WHfN2 [#187] was studied in PBE, where its crystallographic density D_x equals 14.74 g/cm3, its mean nearest-neighbour (NN) spacing equals 2.195 Å, its lattice parameter along the a axis equals 2.962 Å, its lattice constant c equals 5.786 Å and its avg. NN distance at the W site (6 neighbors) equals 2.146 Å.
Within PBE, HfZrCa2O6 [#123] is found to have a lattice parameter along the a axis of 5.826 Å, a lattice constant c of 4.119 Å, a crystallographic density D_x of 5.295 g/cm3, a mean nearest-neighbour (NN) spacing of 2.226 Å and a min. NN distance for Zr of 2.060 Å.
SnHfS4 [#74] (biaxially strained by -0.75% in the (010) plane) was studied in AM05, where its theoretical E_gap equals 0.22 eV.
ZnSiN2 [#160] was studied in PBE+D3(BJ), where its average volume per atom equals 10.6 Å3/atom.
Hf2SnSrO6 [#123] was studied in PBE, where its theoretical minimum direct band gap equals 3.058 eV.
Within PBEsol, SnTiSr2O6 [#123] is found to have a theoretical E_gap of 2.93 eV.
GaInAsSb [#25] (+1.5% (010) biaxial strain, out-of-plane dimension fixed) was studied in PBEsol, where its total energy per atom referenced to zero strain equals 4.643 meV atom⁻¹ and its average in-plane stress (tensile positive) equals 1.763 GPa.
Pb2ScPS6 [#225] (at 2 GPa) was studied in vdW-DF2, where its average volume per atom equals 23.4 Å3/atom.
Within MACE-MPA-0 (machine-learned potential), AgRb5Te3 [#189] (at 4 GPa) is found to have an average volume per atom of 37.1 Å3/atom.
Within r2SCAN, NiK6O4 [#186] is found to have a maximum local spin moment of 1.610 μB.
TiW2HfO8 [#6] (uniaxially strained by -3% along [010]) was studied in PBEsol, where its average volume per atom equals 11.1 Å3/atom.
fcc Ir [Fm-3m] was studied in CHGNet 0.3.0 (machine-learned potential), where its polycrystalline longitudinal sound velocity equals 4.543 km s⁻¹, its polycrystalline shear wave velocity equals 1.866 km s⁻¹ and its Debye temperature Θ_D from the average sound velocity equals 257.5 K. Measurements on Ir (Fm-3m) find a longitudinal speed of sound of 5.38 km/s (298 K), a transverse speed of sound of 3050 m/s (fcc) and a Debye temperature of 420 K (low-temperature value).
In4GaBi5 [I-4m2] was studied in PBE, where its formation energy from the elements equals 0.02 eV per atom.
Within PBE0@PBE, ordered Ga0.25Al0.75N [#6] (uniaxially strained by -2% along [100]) is found to have a theoretical minimum direct band gap of 5.369 eV. Experimentally, Ga0.25Al0.75N (alloy, P63mc) has a band gap of 5.2 eV (film, doped, 295 K, photoluminescence).
Sr3CuFe2O6 [P4/mmm] (+1.6% biaxial strain in the (001) plane, other dimensions held) was studied in PBEsol, where its magnetic moment per atom equals 0.55 Bohr magnetons per atom.
AgH4GaO4 [#10] (at 2 GPa) was studied in PBE+D3(BJ) (remark: doubtful: the differences between the cells may be largely numerical noise or rounding), where its electron effective mass m* equals 0.36 m₀.
Zn2Mg3S3Se2 [#160] was studied in SevenNet-l3i5 (machine-learned potential) (remark: without LO-TO splitting), where its maximum zone-center phonon frequency (no LO-TO splitting) equals 370 cm⁻¹.
Within SCAN, ordered Ga0.5Al0.5Sb [#8] (Cm chemical order, 39% hetero-pairs) (remark: doubtful: it includes the strain energy of another functional's geometry) is found to have a relative energy taking the Cm atomic ordering with 56% unlike-species pairs as zero of -0.829 meV atom⁻¹.
CuAg3O2 [R-3m] was studied in PBE (remark: without LO-TO splitting), where its maximum zone-center phonon frequency (no LO-TO splitting) equals 617 cm⁻¹.
Within LDA, Cs2Ge2Cl3Br3 [#8] (biaxially strained by +1.2% in the (001) plane) is found to have an average volume per atom of 30.2 Å3/atom.
YOI [#129] was studied in HSE06, where its theoretical E_gap equals 4.36 eV.
tetragonal YOCl [#129] (+4.5% (110) biaxial strain, out-of-plane dimension fixed) was studied in PET-OMat-S+D3(BJ) (machine-learned potential), where its total energy per atom referenced to zero strain equals 35.92 meV atom⁻¹ and its average in-plane stress (tensile positive) equals 6.660 GPa.
Within PBEsol, YMn2Sb2 [P-3m1] is found to have a crystallographic density D_x of 6.439 g/cm3, a mean nearest-neighbour (NN) spacing of 2.687 Å, a lattice parameter along the a axis of 4.353 Å, a lattice constant c of 6.950 Å and an avg. NN distance at the Y site (6 neighbors) of 3.073 Å.
LuLaMgO4 [#107] was studied in PBEsol (remark: doubtful), where its directionally averaged hole effective mass (harmonic mean) equals 1.496 m₀.
Within PBEsol, Ba2ZrSnO6 [Fm-3m] (+1.2% shear strain between [001] and [110]) (remark: doubtful) is found to have a directionally averaged hole effective mass (harmonic mean) of 1.175 m₀.
InLiS2 [#156] was studied in PBE, where its C33 equals 45.33 GPa, its C44 equals 10.35 GPa, its Poisson's ratio (Voigt–Reuss–Hill average) equals 0.306, its polycrystalline longitudinal sound velocity equals 3.969 km s⁻¹, its polycrystalline shear wave velocity equals 2.098 km s⁻¹ and its Debye temperature Θ_D from the average sound velocity equals 243.2 K.
WS3 [#221] (biaxially strained by -2.4% in the (111) plane) was studied in r2SCAN (remark: doubtful), where its total energy per atom referenced to zero strain equals 11.73 meV atom⁻¹.
Within PBE, ZrPt3Si3Ge [Pm] (at 8 GPa) is found to have a DOS near E_F (about ±0.2 eV) of 0.399 states/eV per atom.
Within PBEsol, VOF [#14] is found to have a theoretical E_gap of 0.00 eV.
Ni6TaHf [#187] was studied in MACE-MPA-0 (machine-learned potential), where its G_Hill equals 87.96 GPa, its polycrystalline Young's modulus (Hill) equals 230.8 GPa, its C11 equals 337.8 GPa, its C12 equals 152.4 GPa, its C13 equals 134.2 GPa and its C33 equals 325.5 GPa.
An ultrathin sheet of H2FeO2 (biaxially strained in plane by +1%) was studied in WC, where its magnetic moment per atom equals 0.80 Bohr magnetons per atom.
An ultrathin sheet of CoNbTe2 (biaxially strained in plane by +1%) was studied in PBEsol, where its work function φ equals 4.48 eV.